First-principles data

orthorhombic tridymite (SiO2) (C2221); DFT (PBEsol); a-axis lattice constant: 5.004 angstrom; lattice parameter b: 8.867 angstrom; c-axis lattice parameter: 8.329 angstrom; mass per unit volume: 2.160 g cm⁻³; mean nearest-neighbour distance: 1.615 angstrom; shortest Si nearest-neighbour distance: 1.610 angstrom; vs observed: a = 5.034, b = 8.755, c = 8.212 Å (diffraction, on the paper's own axes), density = 2.26 g/cm³ (α-tridymite)
Zr2SOH2Br2 (Pm), +2.4% shear strain between [100] and [010]; DD-r2SCANH; energy at which optical absorption first reaches 10 per micrometre: 3.998 eV; reflectance at 589 nm: 18.03 %; refractive index at 589 nm: 2.476; Im(ñ) at 589 nm: 0.000; refractive index at 193 nm: 2.690; Im(ñ) at 193 nm: 1.553
Tl4CdHgS4 (thallium cadmium mercury sulfide) (P2/m), on the lattice of Tl4CdHgSe4; DFT (r2SCAN); energy at which optical absorption first reaches 10 per micrometre: 2.346 eV; reflectance at 589 nm: 29.54 %; refractive index at 589 nm: 3.357; Im(ñ) at 589 nm: 0.271; refractive index at 193 nm: 1.304; Im(ñ) at 193 nm: 1.667
Ag6InSb (silver indium antimonide) (I4/mmm); hybrid DFT (HSE06); formation enthalpy: 0.00 eV per atom
Hf2ZrTi3Ge2Si (Amm2), on the lattice of ZrNb2Ti3Ge2Si; DFT (PBEsol); D(E) averaged from about 0.2 eV below to about 0.2 eV above E_F: 0.543 states/eV per atom
CaCuO2 (P4/mmm); WC; D(E) averaged from about 0.2 eV below to about 0.2 eV above E_F: 0.177 states/eV per atom; mean Fermi speed: 6.655 10⁵ m/s
Pd5Au4 intermetallic (C2/m); DFT (r2SCAN); D(E) averaged from about 0.2 eV below to about 0.2 eV above E_F: 0.944 states/eV per atom
Sm2BiO2 (I4/mmm), on the lattice of La2BiO2; DFT (PBEsol); mean nearest-neighbour distance: 2.579 angstrom; avg. NN distance at the Sm site (4 neighbors): 2.288 angstrom
Rb2Sn2O3 (rubidium tin oxide) (R-3m); PBE0@PBE; calculated band-gap energy: 2.34 eV
V3WCN2 (Imm2), +1.2% biaxial strain in the (010) plane; DFT (PBEsol); D(E) averaged from about 0.2 eV below to about 0.2 eV above E_F: 0.609 states/eV per atom; strain-induced change in total energy: 6.456 meV/atom; average of the two in-plane principal stresses (tension taken as positive): 8.677 GPa
Ba4AsCl5 (Immm); SOGGA; formation enthalpy: -2.20 eV per atom
SrSnO3 (strontium tin oxide) (Imma), -2% biaxial strain in the (100) plane; DFT (r2SCAN); calculated band-gap energy: 2.81 eV; vs observed: unstrained SrSnO3 (orthorhombic perovskite, Pnma): band gap = 4.27 eV (indirect)
WRhCoCu (F-43m); DFT-LDA (remark: doubtful: it includes the strain energy of another functional's geometry); formation enthalpy: 0.07 eV per atom
V6GaN (vanadium gallium nitride) (R-3); MACE-MPA-0 (machine-learned potential); softest optical mode frequency at q = 0 (negative if unstable): 80.63 cm-1
Sm6TaO12 (samarium tantalum oxide) (R-3); DFT (PBEsol); mass per unit volume: 7.984 g cm⁻³; mean nearest-neighbour distance: 2.139 angstrom; a-axis lattice constant: 9.864 angstrom; c-axis lattice parameter: 9.443 angstrom; avg. NN distance at the Sm site (7 neighbors): 2.358 angstrom
Sn2ZnCdTe4 (P3m1), -1% biaxial strain in the (0001) plane; hybrid DFT (HSE06); calculated E_g^dir: 0.553 eV
Li2Ta2SeTe3 (P3m1), at 2 GPa; DFT (r2SCAN); electron band mass: 0.45 m_0
ilmenite-type NbLiO3, +1.5% uniaxial strain along [1-100]; hybrid DFT (HSE06) (remark: doubtful); electron band mass: 2.18 m_0
NpF3 (P63/m); HISS; magnetic moment: 1.00 μB/atom
SiS2 (P42/nmc), on the lattice of GeS2; MACE-MPA-0+D3(BJ) (machine-learned potential) (remark: doubtful: a control may not isolate what it is meant to, or may not be quite as described); isotropic shear modulus μ (Hill approximation): 14.49 GPa; Young's modulus E in the Hill approximation: 34.41 GPa; elastic stiffness c11: 104.1 GPa; elastic stiffness c12: -0.84 GPa; elastic stiffness c13: 4.87 GPa; elastic stiffness c44: 7.52 GPa
CdHg2Zn2Se5 (R3m); r2SCAN+D3(BJ); cell volume per atom: 26.1 Å³/atom
HgLi2GeTe2S2 (C2); PET-OMAD-S+D3(BJ) (machine-learned potential); formation enthalpy: -0.58 eV per atom
AgLa2As2O (C2/m), +1.6% uniaxial strain along [001], other dimensions held; hybrid DFT (HSE06); calculated band-gap energy: 0.47 eV
Ag2MgC2O6 (P-3); mBEEF (remark: doubtful: it includes the strain energy of another functional's geometry); formation enthalpy: -1.47 eV per atom